| Compound | Space group | Functional | Volume [Å³/atom] | experimental value |
|---|---|---|---|---|
| Bi2Ge3Se6 | No. 12 | r2SCAN+D4 | 27 | - |
| Ge3W5 | No. 99 | r²SCAN | 15 | - |
| Ba3Pt2 | R-3 | r2SCAN+rVV10 | 33 | - |
| MnFeSi2Te2 | C2/m | r²SCAN | 20 | - |
| Au4BaK2 | No. 166 | r2SCAN+rVV10 | 35 | - |
| GaSc2Te | No. 11 | r²SCAN | 22 | - |
| NdOSbZn | No. 129 | r²SCAN | 21 | - |
| Zr15MoO6N18 | R3 | r²SCAN | 13 | - |
| Mg2AlO2(BO3) | Pbam | r2SCAN+rVV10 | 9 | - |
| ClPZn2 | No. 122 | r2SCAN+rVV10 | 22 | - |
| FeGe16Si6O44(PO4) | P1 | r²SCAN | 13 | - |
| CsKNaO4P | No. 198 | r²SCAN | 17 | - |
| F4GeSn | No. 4 | r2SCAN+rVV10 | 16 | - |
| Mo2O11V2 | No. 166 | r2SCAN+rVV10 | 14 | - |
| Cu3NdNi4O12 | No. 204 | r²SCAN | 9 | - |
| Al4FeRu3 | No. 229 | r²SCAN | 13 | - |
| Nb3O8Tl | No. 11 | r2SCAN+rVV10 | 16 | - |
| In2S2Se | No. 141 | r²SCAN | 25 | - |
| Ba2Nb3O8S2Ta4 | No. 139 | r²SCAN | 15 | - |
| F5H6MgN3SrZn2 | No. 1 | r²SCAN | 13 | - |
| CsNb3O7 | No. 62 | r²SCAN | 16 | - |
| AlCuTe4Zn2 | No. 121 | r²SCAN | 28 | - |
| INaS5Zn5 | No. 29 | r2SCANh | 22 | - |
| FSY | No. 198 | r2SCAN+rVV10 | 19 | FSY (P63/mmc): volume = 19.75 Å³/atom (diffraction) |
| As2Li2Ti | No. 164 | r2SCAN+rVV10 | 17 | - |
| GaAl3Te4 | R-3m | HSE06+D3 | 29 | - |
| delafossite CuLaO2 | No. 166 | r²SCAN | 18 | volume = 18.10 Å³/atom (diffraction) |
| BO4V | No. 82 | r2SCAN+rVV10 | 13 | - |
| Hf2LiN4Ta | No. 123 | r²SCAN | 11 | - |
| Au2CTa2 | No. 164 | r²SCAN | 15 | - |
| Au3Hf4K5O12 | No. 189 | r²SCAN | 15 | - |
| Ba4CaN12W4Y | No. 65 | r²SCAN | 15 | - |